| formula | symmetry | case | functional | calculated band gap [eV] | experiment |
|---|---|---|---|---|---|
| smithsonite (ZnCO3) | R-3c | - | DFT (PBEsol) | 3.7 | - |
| Zn2PBr | - | two-dimensional crystal, bilayer, 180° twist, Br on top of Zn | revPBE+D3(BJ) | 0.2 | - |
| BeBrCl | Ima2 | 1 + 1 superlattice | PBE+D3(BJ) | 5.8 | - |
| ZnSnSbAs | I212121 | 1/1 superlattice | DFT (PBEsol) | 0.0 | - |
| Li2TaNbO6 | R3 | 1/1 superlattice | HSE06@PBE | 5.5 | - |
| WSeTe | - | two-dimensional crystal, 2L, parallel, top-layer Te over bottom-layer Se | HSE06 hybrid DFT | 1.3 | - |
| SrGaSi | Pmma | 1/1 superlattice | r2SCAN meta-GGA | 0.0 | - |
| GaAlAs2 | P3m1 | - | GLLB-SC | 1.4 | - |
| rock salt AgCl | Fm-3m | - | r²SCAN+D3(BJ) | 1.4 | band gap = 3.0 eV |
| WTe2 | - | two-dimensional crystal, bilayer, 0° twist, Te at the hollow site | DFT-LDA | 1.0 | - |
| HfNbO4 | P21 | - | DFT (PBE) | 0.0 | - |
| InSe | - | two-dimensional crystal, 2L, parallel, top-layer Se over bottom-layer In | HSE06 hybrid DFT | 1.8 | - |